DFT results

Q: What does HSEsol give for Cu₂ZnB₂S₅ (space group C2)?
A: The formation energy is -0.56 eV per atom.

Task: estimate the HSE result for LiSb$_3$O$_8$ (space group P2, #3).
Answer: formation energy -1.48 eV per atom

Q: What does r²SCAN give for Eu$_2$Pd$_4$PtAu (space group P4/mmm, #123)?
A: The formation energy is -0.63 eV per atom.

Q: What does r²SCAN give for Cs$_2$GeP$_2$ (space group Ibam, #72)?
A: The formation energy is -0.52 eV per atom.

Q: What does r²SCAN give for MnCrO(AsO$_4$) (space group C2/c, #15)?
A: The formation energy is -1.85 eV per atom.

Q: What does r2SCAN+U give for AgFe$_2$O$_4$ (space group P2/m, #10)?
A: The formation energy is -1.14 eV per atom.

Q: What does r2SCAN+U give for Cs$_2$MnVF$_6$ (space group P4/mmm, #123)?
A: The formation energy is -3.03 eV per atom.

Task: estimate the r2SCAN+rVV10 result for Cs$_3$AgTe (space group P3m1, #156).
Answer: formation energy -0.64 eV per atom

Q: What does r2SCAN+rVV10 give for Y$_2$ScH$_3$Te$_3$ (space group P$\bar{6}$m2, #187)?
A: The formation energy is -1.27 eV per atom.

Q: What does r2SCAN+rVV10 give for Pb$_3$La$_2$Cl$_{12}$ (space group P$\bar{3}$, #147) (ISPIN = 1)?
A: The formation energy is -2.11 eV per atom.

Task: estimate the HSE result for CuCN (space group R3m).
Answer: formation energy 0.32 eV per atom
As measured, CuCN (phase not stated) has a formation enthalpy of 96.2 kJ/mol, or 0.332 eV/atom (298 K).

Task: estimate the GGA-PBE result for LiTi$_5$Sn$_3$ (space group P$\bar{6}$2m, #189).
Answer: formation energy -0.32 eV per atom

Task: estimate the r²SCAN result for ScMoRe (space group Imma, #74).
Answer: formation energy -0.20 eV per atom

Task: estimate the r²SCAN result for LiNdCd$_2$ (space group Fm$\bar{3}$m, #225).
Answer: formation energy -0.32 eV per atom

Task: estimate the r2SCAN+rVV10 result for Mn$_3$CrS$_4$ (space group I222, #23).
Answer: formation energy -0.96 eV per atom

Task: estimate the r²SCAN result for LiZnN (lithium zinc nitride) (space group I$\bar{4}$, #82).
Answer: formation energy -0.34 eV per atom
Experimentally, LiZnN (F-43m) has a formation enthalpy of -137 kJ/mol (powder, high-temperature oxide melt drop solution calorimetry).

Task: estimate the GGA-PBE result for KNiCrF$_6$ (space group P4/nmm, #129).
Answer: formation energy -2.37 eV per atom

Q: What does r²SCAN give for CsTl$_4$F$_5$ (space group I$\bar{4}$, #82)?
A: The formation energy is -2.05 eV per atom.

Q: What does r2SCAN+rVV10 give for Na$_3$Mo$_2$Br$_9$ (space group Cm, #8)?
A: The formation energy is -1.15 eV per atom.

Q: What does r²SCAN give for YMn4Fe8 (space group Fmm2)?
A: The formation energy is 0.03 eV per atom.

Task: estimate the GGA-PBE result for Lu$_2$W$_3$O$_{12}$ (lutetium tungstate) (space group P$\bar{4}$, #81).
Answer: formation energy -2.60 eV per atom

Q: What does r²SCAN give for MnCo$_2$ (space group Cmmm, #65)?
A: The formation energy is -0.15 eV per atom.

Task: estimate the r²SCAN result for MnScO$_4$ (space group I4$_1$/a, #88).
Answer: formation energy -2.46 eV per atom

Task: estimate the GGA-PBE result for EuMg2Bi2 (space group P-3m1).
Answer: formation energy -0.58 eV per atom

Q: What does r²SCAN give for Na$_3$As (trisodium arsenide) (space group P6$_3$/mmc, #194)?
A: The formation energy is -0.55 eV per atom.
Measurements on it find a formation enthalpy of -205 kJ/mol, or -0.531 eV/atom (single crystal, 298.15 K).

Task: estimate the r²SCAN result for RhCu$_2$ (space group P$\bar{3}$m1, #164) (ISPIN = 1).
Answer: formation energy 0.04 eV per atom

Q: What does r²SCAN give for Gd$_2$Re$_2$Si$_2$C (space group C2/m, #12)?
A: The formation energy is -0.65 eV per atom.

Q: What does r2SCAN+rVV10 give for Na$_2$CdS$_2$ (space group P2$_1$/c, #14)?
A: The formation energy is -1.08 eV per atom.

Q: What does r2SCAN+U give for CoMo$_4$O$_6$(OH)$_2$ (space group C2, #5)?
A: The formation energy is -1.61 eV per atom.

Task: estimate the rev-vdW-DF2 result for NaAuTe (space group Cmcm).
Answer: formation energy -0.48 eV per atom

Q: What does r2SCAN+rVV10 give for Be$_3$N$_2$ (triberyllium dinitride) (space group P$\bar{4}$m2, #115)?
A: The formation energy is -1.10 eV per atom.
Experimentally, Be3N2 (Ia-3) has a formation enthalpy of -135 kcal/mol (from heat of explosion of lead azide-metal powder mixtures, explosion calorimetry).

Task: estimate the r²SCAN result for Li2BaMg(PO4)2 (space group P-3).
Answer: formation energy -2.85 eV per atom